DFT results

Calculations on Al$_{4}$PAsSb$_{2}$ [R3m] (+1.2% shear strain between [1-100] and [11-20]) with PET-MAD-S 1.6 (machine-learned potential) (remark: without LO-TO splitting) yield a highest Γ-point phonon frequency of 421 1/cm.
With HSE06, we obtain for GaAl$_{5}$SbAs$_{5}$ [P3m1] (-4.5% biaxial strain in the (0001) plane, other dimensions held) a ⟨d$_{NN}$⟩ of 2.408 Å, a minimum first-shell coordination distance d$_{min}$ of Ga of 2.400 Å and a longest Ga bond length in the first coordination shell of 2.420 Å.
Calculations on nitrogen dioxide (NO$_{2}$) [P$\bar{1}$] (at 2 GPa) with HSE06+D3 (remark: without LO-TO splitting) yield a highest Γ-point phonon frequency of 1905 1/cm. Measurements on NO2 (Im-3) at ambient pressure find a highest zone-centre phonon of 1724 cm⁻¹ (Raman).
With r2SCAN, we obtain for CoIr2Si6 [P-3m1] a formation enthalpy of -0.47 eV per atom.
With PBEsol, we obtain for Cu$_{3}$SbS$_{4}$ [P$\bar{4}$3m] (-2.4% uniaxial strain along [111]) (remark: without LO-TO splitting) a highest Γ-point phonon frequency of 316 1/cm. As measured, Cu3SbS4 (I-42m) has a highest zone-centre phonon of 340 cm⁻¹ (nanostructure, micro-Raman).
Calculations on Pb$_{5}$S$_{2}$SeTe$_{2}$ [C2/m] with MACE-MPA-0 (machine-learned potential) yield a shear modulus (VRH average) of 21.05 GPa, an E$_{VRH}$ of 53.97 GPa, a ν$_{VRH}$ of 0.282, a polycrystalline longitudinal elastic wave velocity v$_{l}$ of 3.007 km/s, a shear sound speed (polycrystalline) of 1.657 km/s and a Debye temperature derived from elastic moduli of 174.9 K.
With MACE-MPA-0 (machine-learned potential), we obtain for the barium titanium tantalum oxide Ba$_{2}$TiTaO$_{6}$ [Fm$\bar{3}$m] a lowest zone-center optical phonon frequency (negative if imaginary) of 117.0 1/cm.
Calculations on Sr$_{2}$As$_{2}$O$_{2}$Te$_{3}$ [C2/m] with r2SCAN (remark: without LO-TO splitting) yield a highest Γ-point phonon frequency of 656 1/cm.
With MACE-MPA-0 (machine-learned potential), we obtain for AlAsO4 [P21] a lowest zone-center optical phonon frequency (negative if imaginary) of -30.94 1/cm.
Calculations on the barium gold indium germanide BaAuInGe$_{2}$ [I4mm] (on the lattice of BaAuAlGe2) with PBEsol yield a product of resistivity and electron mean free path along the c direction of 24.72 10⁻¹⁶ Ω m².
With HSE06, we obtain for stannite Ag$_{2}$CdGeSe$_{4}$ an effective mass of electrons of 0.10 m0.
Calculations on LaAgGa2Al [Imm2] with PBEsol yield a lowest zone-center optical phonon frequency (negative if imaginary) of 73.26 1/cm, an electron-phonon coupling strength λ of 0.282 and a 300 K electron mean free path of 11.28 nm.
Calculations on orthorhombic Al<sub>3</sub>GaInP<sub>5</sub> [Imm2] with r²SCAN+D3(BJ)-ATM yield a hole eff. mass (directional harmonic avg.) of 0.323 m0.
With SCAN+rVV10, we obtain for the indium bismuth selenide In$_{2}$Bi$_{2}$Se$_{5}$ [P$\bar{3}$m1] a formation enthalpy of -0.39 eV per atom.
Calculations on BaAg2Si2 [I4/mmm] (-2% biaxial strain in the (110) plane) with PET-OMat-S (machine-learned potential) yield a lowest zone-center optical phonon frequency (negative if imaginary) of 68.50 1/cm.
Calculations on LaSc2Cu [P4mm] with PBEsol yield a volume per atom of 23.1 Å3/atom.
With LDA, we obtain for the platinum zinc selenide Pt$_{5}$ZnSe [P4/mmm] a volume per atom of 15.7 Å3/atom.
Calculations on WNi2Cu [P4/mmm] with MACE-MPA-0 (machine-learned potential) (remark: without LO-TO splitting) yield a highest Γ-point phonon frequency of 234 1/cm.
Calculations on ScAgAlSn [Pmmm] with HSE06 yield a calculated band gap E$_{g}$ of 0.00 eV.
Calculations on the La-Y-Ga-Zn compound LaYGaZn [F$\bar{4}$3m] with PBEsol yield a formation enthalpy of -0.46 eV per atom.
Calculations on the strontium cobalt silicide SrCoSi [P4/nmm] with HSE06 yield a lowest zone-center optical phonon frequency (negative if imaginary) of 93.43 1/cm.
With r²SCAN+D3(BJ)-ATM, we obtain for the barium strontium gold oxide BaSrAu$_{4}$O$_{4}$ [I$\bar{4}$m2] a mean electronic dielectric constant ε$_{∞}$ of 6.079 and a n$_{∞}$ (orientational average) of 2.466.
With r2SCAN, we obtain for the Mg-Y-Cu compound MgYCu$_{2}$ [P4/mmm] a ρ of 5.501 g/cm³, a ⟨d$_{NN}$⟩ of 2.817 Å, a unit-cell edge length a of 3.321 Å, a length of lattice vector c of 6.577 Å and an Y-site bond length averaged over the 8 nearest neighbours of 2.980 Å.
With PBEsol, we obtain for ScRh2Si2 [Fmmm] a volume per atom of 15.2 Å3/atom.